Calculations on the Co-Ag compound CoAg (P-6m2, No. 187) (-2.4% [1-100] uniaxial strain) with PBEsol yield a total magnetic moment per atom of 0.87 μB per atom.

Calculations on the scandium aluminum nitride ScAlN₂ (R-3m, No. 166) with PBEsol (remark: without LO-TO splitting) yield a highest Γ-point phonon frequency of 680 cm-1.

With LAK, we obtain for ScB₂Sb₃ (P-6m2, No. 187) (with the lattice vectors of AlB₂Sb₃) a DOS near E_F (about ±0.4 eV) of 0.406 states/eV per atom.

Calculations on ZnSiN₂ (R3m, No. 160) (at 10 gigapascals) with PBE+D3(BJ) yield a volume of 10.0 Å3/atom.

With optB88-vdW, we obtain for 1T-HfSe₂ a calculated minimum direct band gap of 1.422 eV. In the lab, HfSe2 (P-3m1) shows a smallest direct gap of 2.02 eV (1T, reflectivity).

Calculations on MnP-type NiSi (Pnma, No. 62) ((100) plane strained biaxially by +2.4%) with PBEsol yield a DOS near E_F (about ±0.2 eV) of 0.309 states/eV per atom.

Calculations on RbSrLaTeO₆ (F-43m, No. 216) with MACE-MPA-0 (machine-learned potential) yield a volume of 16.0 Å3/atom.

Calculations on the lead silicide PbSi₉ (R3m, No. 160) (at 6 gigapascals) with PBE yield a calculated energy gap of 0.00 eV.